Computed values

When TiO5C2 (Imm2, orthorhombic) is calculated with r²SCAN, the high-frequency dielectric constant ε_∞ is 3.28. We ran r²SCAN+rVV10 on Sc3I5Br (P3m1, trigonal) (remark: the magnetic order is undecided) and found that its magnetic moment per atom is 0.2 Bohr magnetons per atom. We ran r²SCAN on MgThN2 (P63/mmc) and found that its heat of formation is -1.3 eV/atom. We ran r²SCAN, averaged at 300 K on Ruddlesden-Popper Sr2SnO4 (I4/mmm) and found that its ⟨m_h*⟩ is 1.63 m0. We ran r²SCAN on LaRu2Al2B (P4/mmm) and found that its V/N is 17 Å³ per atom. Experiment gives it a volume of 16.73 Å³/atom (295 K, diffraction). We ran HSE on RbIO3 (rubidium iodate) (R3m, rhombohedral) and found that its theoretical E_g is 4.3 eV. When it is measured, the optical gap is 4.0 eV (at an unstated temperature). When LuSbO4 (I41/a, tetragonal) is calculated with r²SCAN, averaged at 300 K, the ⟨m_h*⟩ is 5.54 m0. When KCuSe (P63/mmc) is calculated with r²SCAN, with polar phonons by Feynman's polaron, the Fröhlich polaron mass for electrons is 0.133 m0 and the Fröhlich polaron mass for holes is 0.642 m0. We ran DD-r²SCANH with spin-orbit coupling on Cd2LaSbO6 (R3, rhombohedral) and found that its theoretical E_g is 4.4 eV. When SnCdK2S4 (C2, monoclinic) is calculated with r²SCAN, the crystallographic density D_x is 3.17 g/cm3 and the cohesive energy per atom is 3.26 eV/atom. Measurements on SnCdK2S4 (monoclinic) find a density of 3.209 g/cm³ (calculated from lattice parameters, X-ray). We ran r²SCAN on ReNb2Ti (F-43m, cubic) and found that its spin polarization of the current (negative for minority spin) is 0.0 %, its minimum plasma frequency over all directions is 7.15 eV, its largest principal plasma frequency is 7.15 eV, its ρλ product is 5.6 10⁻¹⁶ Ω m², its ρλ along the best axis is 5.6 10⁻¹⁶ Ω m² and its ρ_0λ along the worst transport axis is 5.6 10⁻¹⁶ Ω m². We ran phonons alone in r²SCAN, at 300 K on BePt3Li2 (P-3m1, trigonal) and found that its mean free path of conduction electrons at 300 K with the r2SCAN meta-GGA is 15.1 nm. When CrB-type SrSi (Cmcm) is calculated with rev-vdW-DF2, the crystallographic density D_x is 3.54 g/cm3, the energy above the lowest-energy combination of other phases is -47 meV/atom and the DOS at the Fermi level is 0.36 per eV per atom. In experiments on it, the density is 3.39 g/cm³ (CrB type (CaSi isotype), single crystal). When LuSeO3F (P21/m, monoclinic) is calculated with HSE, the theoretical smallest direct band-gap energy E_g,dir is 5.52 eV. When PtNa2Se2 (Cmc21, orthorhombic) is calculated with HSE06 with spin-orbit coupling, the overall single-axis fraction of the VBM spin texture (HSE06) is 60 % and the valley splitting Δ_v of the valence band edge at the HSE06 level is 0.000 meV. When ZnTiN2 (I-42d) is calculated with r²SCAN, the heat of formation is -1.1 eV/atom.